DFT results

r²SCAN+rVV10 run on K4EuP2S8 [Ibam] finished: electron mass (along c) = 3.5 m_e, electron mass (along a) = 4.0 m_e, electron mass (along b) = 12 m_e
r²SCAN+U run on Ba2Mn(AsO4)2 [P-1] finished: mean Bader basin volume (Ba) = 24.6 Å³, mean Bader basin volume (Mn) = 11.6 Å³, mean Bader basin volume (As) = 7.8 Å³, mean Bader basin volume (O) = 16.4 Å³
r²SCAN run on Ti2CoCu [P4/mmm] finished: permittivity at 633 nm (ε1) = 4.9, permittivity at 633 nm (ε2) = 13
r²SCAN+rVV10 run on Ca2CdSb2 [Cmc21] finished: volume = 29.3 Å³/atom; vs lab value: Ca2CdSb2 (Pnma): volume 29.25 Å³/atom (120 K, diffraction)
r²SCAN run on CsCl-type cesium auride [Pm-3m] finished: electrons per atom (filled shells, Cs 5p) = 6.0, band centre from the valence band top (filled shells, Cs 5p) = -8.68 eV, electrons per atom (filled shells, Au 5d) = 9.9, band centre from the valence band top (filled shells, Au 5d) = -2.25 eV
r²SCAN run on W2MoCr [P4/mmm] finished: states at Fermi level with spin-orbit coupling = 0.47 per eV per atom
r²SCAN run on titanium aluminide [Pmma] finished: mean interband ε2 from 800 to 2500 nm = 34
r²SCAN run on WMn2B [Cmcm] finished: calculated band gap with spin-orbit coupling = 0.00 eV
r²SCAN run on RbTl2PaF8 [I-4m2] finished: electron mass (in the ab plane) = 42 m_e
r²SCAN run on Nb4InGeC2 [P-6m2] finished: electrons per atom (filled shells, Nb 4d) = 4.1, band centre from the Fermi level (filled shells, Nb 4d) = -3.24 eV, electrons per atom (filled shells, In 5s) = 1.1, band centre from the Fermi level (filled shells, In 5s) = -5.98 eV, electrons per atom (filled shells, In 5p) = 2.1, band centre from the Fermi level (filled shells, In 5p) = -3.21 eV
r²SCAN+rVV10 run on BaSrZnS3 [Pnma] finished: electron mass (along b) = 0.28 m_e, electron mass (along a) = 0.57 m_e, electron mass (along c) = 0.93 m_e
r²SCAN shifted to the HSE06 gap run on NaFeGaH6 [P312] finished: refractive index at long wavelengths = 1.99, electronic permittivity = 3.95, refractive index at 589 nm = 2.05, birefringence at long wavelengths = 0.269, birefringence at 589 nm = 0.311, Abbe number = 22
r²SCAN run on PbYCuS3 [Pnma] finished: mean electron effective mass = 0.82 m_e
r²SCAN+rVV10 run on YI4 [C2/m] finished: mean Bader basin volume (Y) = 15.8 Å³, mean Bader basin volume (I) = 50.6 Å³
r²SCAN run on Co3Ni [P63/mmc] finished: magnetisation = 1.67 T, spin polarisation at Fermi level = -48 %
r²SCAN+rVV10 run on BaSrHgSb2 [Cmc21] finished: electron mass (along b) = 0.16 m_e, electron mass (along c) = 0.16 m_e, electron mass (along a) = 0.20 m_e